Calculations on cubic LiHfPtIn (F-43m, no. 216) with r2SCAN yield a density ρ of 12.14 g/cm^3, an energy relative to competing phases of -30 meV per atom and a cohesive energy Ec of 4.83 eV/atom.

Calculations on trigonal CaGdCu2Ge2 (P-3m1, no. 164) with r2SCAN yield a density ρ of 6.45 g/cm^3, a cohesive energy Ec of 4.22 eV/atom and a DOS at EF of 0.363 per eV per atom.

With r2SCAN, we obtain for orthorhombic GdPS (Pnma, no. 62) a rigidity modulus of 60 GPa and a Young's modulus of 148 GPa.

Calculations on orthorhombic Sr4CaPtTl2 (Fmmm, no. 69) with r2SCAN yield a density ρ of 5.89 g/cm^3, an energy relative to competing phases of 32 meV per atom, a cohesive energy Ec of 2.94 eV/atom and a DOS at EF of 0.53 per eV per atom.

Calculations on monoclinic Ba2Hf3O8 (C2/m, no. 12) with r2SCANh yield a theoretical electronic band gap of 5.5 eV.

Calculations on hexagonal Gd2Mn2I (P6_3/mmc, no. 194) with PBE yield a density ρ of 7.57 g/cm^3, an energy relative to competing phases of 29 meV per atom, a cohesive energy Ec of 3.69 eV/atom and a DOS at EF of 0.72 per eV per atom.

Calculations on cubic LiAlF4 (F-43m, no. 216) with PBE yield a theoretical electronic band gap of 7.1 eV.

Calculations on tetragonal Rb3MgH5 (I4/mcm, no. 140) with G0W0 with the Bethe-Salpeter equation (from r2SCAN) yield a theoretical optical energy gap from BSE on top of G0W0 of 4.99 eV, a lowest direct excitonic transition energy from G₀W₀ and the Bethe–Salpeter equation of 5.02 eV and a theoretical electron–hole binding energy counted in the optical gap E_opt of 0.68 eV.

Calculations on PbNiF6 (R-3) with r2SCAN+U yield a theoretical electronic band gap of 2.3 eV.

With r2SCAN+U, we obtain for orthorhombic MgAlCrO4 (Imma, no. 74) an energy difference ΔE = E(AFM) − E(FM) with both states in the same structure of -19.0 meV per magnetic atom, a change in the magnetic energy difference (antiparallel minus parallel) per 1% volume increase of 1.78 meV per magnetic atom, a volume expansion with ferromagnetically aligned spins relative to antiferromagnetically aligned spins of 0.21 %, a moment magnitude with parallel spin alignment relative to that with antiparallel alignment of 1.01, a −Δ(EFM − E_AFM)/(EFM − E_AFM) for a 1% volume increase of 9.4 % and an E(FM) − E(AFM) with both orders on one fixed structure of 19 meV per magnetic atom.

Calculations on Na2NiVF7 (Imma) with r2SCAN yield a mean binding energy of sodium in the compound of 4.07 eV/atom, a ΔV/V0 on Na insertion (V0 = volume of the Na-free host) of 11.6 %, an average voltage for complete sodium deintercalation of 4.07 V, an energy above competing phases after complete Na removal of 43 meV per atom and an energy above the convex hull with all sodium removed of 43 meV per atom.

When As2O3 (P21/c) is measured, the volume is 16.25 Å³/atom (100 K, diffraction). Calculations on claudetite II (As2O3) with r2SCAN+D4 yield an average volume per atom of 17 A^3/atom.